Computed values

Q: What does r2SCAN+D3(BJ) give for Sn3S4Te2 (P3m1) (+1% biaxial strain in the (0001) plane)?
A: The volume is 26.2 Å^3/atom.

Q: What does r2SCAN+D3(BJ) give for TiMo3SSe7 (Cm) (at 1 GPa)?
A: The volume is 20.0 Å^3/atom.

Q: What does r2SCAN meta-GGA give for Mn2B3 (P6_3/mmc)?
A: The volume is 7.9 Å^3/atom.

Q: What does r2SCAN+D3(BJ) give for P (R-3m) (+1.2% uniaxial strain along [0001])?
A: The volume is 25.9 Å^3/atom.
Experiment gives unstrained P (Cmce) a volume of 19.03 Å³/atom (293 K, diffraction).

Q: What does rev-vdW-DF2 give for ordered LiAlSe1.5Te0.5 (Pm)?
A: The volume is 22.7 Å^3/atom.

Task: estimate the r2SCAN+rVV10 result for alpha-Mg2C3 (at 3 GPa).
Answer: volume 12.0 Å^3/atom

Task: estimate the r2SCAN+D3(BJ) result for V3O4Se2 (P3m1) (remark: doubtful).
Answer: volume 12.9 Å^3/atom

Task: estimate the GGA-PBEsol result for ordered Cs1.5Rb0.5IrClBr5 (Pmm2).
Answer: volume 31.4 Å^3/atom

Q: What does GGA-PBEsol give for Mn2Co5Pt (P4mm)?
A: The volume is 11.6 Å^3/atom.

Q: What does EAM (force field) give for Co3CuNi4 (Cm) (-3% biaxial strain in the (001) plane)?
A: The volume is 10.7 Å^3/atom.

Q: What does r2SCAN meta-GGA give for TiRh2Al (Fm-3m)?
A: The volume is 14.0 Å^3/atom.

Task: estimate the GGA-PBEsol result for ordered Ta0.2Nb0.8P (R-3m) (at 6 GPa).
Answer: volume 15.3 Å^3/atom

Q: What does MEAM (force field) give for Fe2CoNi5 (Pmmm) (-2.4% uniaxial strain along [001])?
A: The volume is 11.2 Å^3/atom.

Q: What does SCAN+rVV10 give for N (P4_2/mnm)?
A: The volume is 18.1 Å^3/atom.

Task: estimate the rev-vdW-DF2 result for ZrMo3Se6Te2 (P3m1).
Answer: volume 22.3 Å^3/atom

Task: estimate the GGA-PBEsol result for Na2VS2F (C2/m).
Answer: volume 15.6 Å^3/atom